| formula | space group | case | method | remark | result | expt. |
|---|---|---|---|---|---|---|
| Zn3HgSe2Te2 | P3m1 | -1.5% biaxial strain in the (0001) plane | PBEsol+D3(BJ) | - | energy relative to the unstrained cell 3.321 meV/atom; mean in-plane stress, positive in tension -1.385 GPa | - |
| SnZnCdO4 | Pmma | +1.6% biaxial strain in the (001) plane | PBE | doubtful | hole mass (harmonic mean over directions) 3.362 m_e | - |
| spinel In2CdO4 | - | +2.4% biaxial strain in the (001) plane | SevenNet-l3i5 (machine-learned potential) | - | volume 14.7 Å³ per atom | unstrained In2CdO4 (Fd-3m): volume 13.75 Å³/atom (diffraction) |
| SnGeSb4Te8 | P1 | - | SevenNet-l3i5+D3(BJ) (machine-learned potential) | - | volume 31.9 Å³ per atom | - |
| GeSi5N8 | I-4 | +2% biaxial strain in the (110) plane, other dimensions held | SevenNet-l3i5+D3(BJ) (machine-learned potential) | - | energy relative to the unstrained cell 14.13 meV/atom; mean in-plane stress, positive in tension 11.02 GPa | - |
| InLiCs2Cl6 | P4/mmm | - | HSE06@PBE | - | computed smallest direct gap 2.545 eV | - |
| WNbS4 | P-6m2 | -1% biaxial strain in the (0001) plane | PBE+D3(BJ) | - | density of states within about 0.2 eV of the Fermi level 0.412 states/eV per atom; energy relative to the unstrained cell 3.427 meV/atom; mean in-plane stress, positive in tension -2.829 GPa | - |
| La4N2Se3 | Pnnm | on the lattice of La4N2S3 | PBE | - | hole mass (harmonic mean over directions) 0.995 m_e | - |
| zircon (ZrSiO4) | - | -1.5% uniaxial strain along [110] | PBE | - | lowest optical phonon at the zone centre (negative if imaginary) 133.1 cm⁻¹; mean electronic relative permittivity 4.164; long-wavelength refractive index (mean over directions) 2.041 | unstrained ZrSiO4 (zircon, I41/amd): electronic permittivity 3.84 (at optical frequencies, approximate), refractive index 1.92 (at 589 nm, 293 K) |
| Si2GeSn | R3m | +3% shear strain between [11-20] and [0001] | PBE | - | density of states within about 0.2 eV of the Fermi level 0.066 states/eV per atom; energy relative to the unstrained cell 2.617 meV/atom; shear stress 1.116 GPa | - |
| YIn4As3N8 | P3m1 | on the lattice of In4YSc3N8 | PBEsol | - | mean distance to the nearest neighbour 2.084 Å; mean distance from the As site to its 4 nearest neighbours 2.067 Å | - |
| SnZrSr2O6 | P4/m | +2% biaxial strain in the (001) plane, other dimensions held | PBEsol | - | hole mass (harmonic mean over directions) 1.183 m_e; energy relative to the unstrained cell 11.03 meV/atom; mean in-plane stress, positive in tension 6.444 GPa | - |
| AlB2P2Sb | P3m1 | - | B3LYP | - | computed smallest direct gap 1.789 eV | - |
| PbGaAu2Li4 | R3m | - | MACE-MPA-0 (machine-learned potential) | - | lowest optical phonon at the zone centre (negative if imaginary) 40.60 cm⁻¹ | - |
| fluorite-type CoSi2 | Fm-3m | +1% biaxial strain in the (001) plane | PW91 | without LO-TO splitting | highest zone-center phonon 336 cm⁻¹ | - |
| CoBr2 | - | nanosheet, +1.6% uniaxial strain along a shortest lattice vector | PBEsol | - | mean distance to the nearest neighbour 2.525 Å; height between the outermost atoms 2.848 Å; shortest distance from Co to its first shell of neighbours 2.525 Å; longest distance from Co to its first shell of neighbours 2.541 Å; transverse strain in the plane -0.909 % | - |
| Ta3WO8 | Cmmm | - | PBE | - | formation energy -2.39 eV per atom | - |
| Ni3Co3Mg2C2 | P4mm | - | MACE-MPA-0 (machine-learned potential) | - | formation energy -0.12 eV per atom | - |
| TiNbBr6 | Fm-3m | at 1 GPa | MACE-MPA-0 (machine-learned potential) | - | volume 34.7 Å³ per atom | - |
| cubic BaCl2 | - | -1.5% uniaxial strain along [001] | LDA | - | volume 30.1 Å³ per atom | unstrained BaCl2 (Fm-3m): volume 32.95 Å³/atom (diffraction) |
| W2C | P-3m1 | on the lattice of Ta2C | AM05 | - | density of states within about 0.2 eV of the Fermi level 0.543 states/eV per atom; mean Fermi velocity 6.222 10⁵ m/s | - |
| ZnHg2Te3 | C2 | +2% biaxial strain in the (100) plane, other dimensions held | PBEsol | - | energy relative to the unstrained cell 4.974 meV/atom; mean in-plane stress, positive in tension 1.284 GPa | - |
| MoTaCSi | R3m | +1.6% biaxial strain in the (0001) plane | LDA | - | density of states within about 0.2 eV of the Fermi level 0.805 states/eV per atom; mean Fermi velocity 3.628 10⁵ m/s | - |
| willemite-II Si3N4 | I-43d | +2.4% uniaxial strain along [001], other dimensions held | GFN1-xTB (tight binding) | - | electron effective mass 0.77 electron masses | Si3N4 (amorphous): electron mass 0.5 m_e (film, approximate value) |
| Zn6SSe5 | P3m1 | - | PET-MAD-S 1.6 (machine-learned potential) | - | elastic constant C44 24.74 GPa; Poisson's ratio (Hill average) 0.296; longitudinal speed of sound in a polycrystal 4.476 km/s; transverse speed of sound in a polycrystal 2.408 km/s; elastic Debye temperature 284.6 K | - |
| Ta2ScLaO8 | Cm | -0.75% uniaxial strain along [001] | SevenNet-0 (machine-learned potential) | - | volume 13.8 Å³ per atom | - |
| InAlO3 | Imma | - | r2SCAN | - | electron effective mass 0.31 electron masses | - |
| CuCo2Fe | P4/mmm | on the lattice of FeCo2Pd | LDA | - | density of states within about 0.2 eV of the Fermi level 0.846 states/eV per atom; mean Fermi velocity 3.005 10⁵ m/s; spin polarisation near the Fermi level -54.82 %; largest spin moment on one atom 2.586 μB | - |
| hexagonal diamond Sn | P63/mmc | - | GFN1-xTB (tight binding) | - | bulk modulus 58 GPa | Sn (I41/amd): bulk modulus 58.2 GPa (cast) |
| SnHf2Ba3O9 | P4/mmm | - | MACE-MPA-0 (machine-learned potential) | - | volume 14.8 Å³ per atom | - |
| In4S3Se3 | P2/m | +1.5% biaxial strain in the (001) plane | r²SCAN+D3(BJ) | - | energy relative to the unstrained cell 4.558 meV/atom; mean in-plane stress, positive in tension 1.962 GPa | - |
| Ga2Nb3Zr3 | Pmm2 | - | PBE | doubtful: it includes the strain energy of another functional's geometry | formation energy -0.18 eV per atom | - |